At the WC level, a Ge-on-P substitution (site 3 of 3) in Al3InP3As [Pmm2, #25] (1 out of 12) shows a calculated largest gap near EF of 1.007 eV and a calculated energy of the lowest unoccupied state relative to the highest occupied state of 0.000 eV.

According to CAM-B3LYP, a Cl-on-F substitution in BiMgBaF [P4/nmm, #129] (1 out of 8) has a calculated largest gap near EF of 4.393 eV and a calculated energy of the lowest unoccupied state relative to the highest occupied state of 4.393 eV. When undoped BiMgBaF (LaOAgS-type (1111) tetragonal, P4/nmm) is measured, the band gap is 0.9 eV (powder, diffuse reflectance).

At the r2SCAN level, a neutral vacant Se site (site 3 of 4) in Pb2MgSe3 [P-3m1, #164] (simulation box of 48 atoms) shows a calculated largest gap near EF of 0.444 eV and a calculated energy of the lowest unoccupied state relative to the highest occupied state of 0.444 eV.

According to LDA+U, Au substituting for Mg in MgTiF6 [R-3] (1 in 4) has a calculated largest gap near EF of 2.372 eV and a calculated energy of the lowest unoccupied state relative to the highest occupied state of 0.000 eV.

At the r2SCAN level, a Mg-on-Ag substitution in Ag2GeS3 [Cm, #8] (1 out of 12) shows a calculated largest gap near EF of 0.633 eV and a calculated energy of the lowest unoccupied state relative to the highest occupied state of 0.000 eV. In the lab, undoped Ag2GeS3 (Cmc21) shows a band gap of 2.04 eV (powder, UV-vis diffuse reflectance).

At the HSE06 level, a neutral Pb interstitial in PbCs2F6 [P-3m1, #164] (simulation box of 27 atoms) shows a calculated largest gap near EF of 2.683 eV and a calculated energy of the lowest unoccupied state relative to the highest occupied state of 2.572 eV.

According to CAM-B3LYP, a neutral vacant Zn site (site 4 of 4) in Zn4Mg4S7Se [Pm, #6] (simulation box of 32 atoms) (remark: doubtful) has a calculated largest gap near EF of 3.589 eV.

According to r²SCAN+D3(BJ), a neutral F interstitial in ordered InSe0.875S0.125 [P3m1, #156] (simulation box of 48 atoms) (remark: doubtful: the moment doesn't fit the electron count, so bands are partly filled on this k-mesh) has a calculated largest gap near EF of 0.630 eV and a calculated energy of the lowest unoccupied state relative to the highest occupied state of 0.000 eV.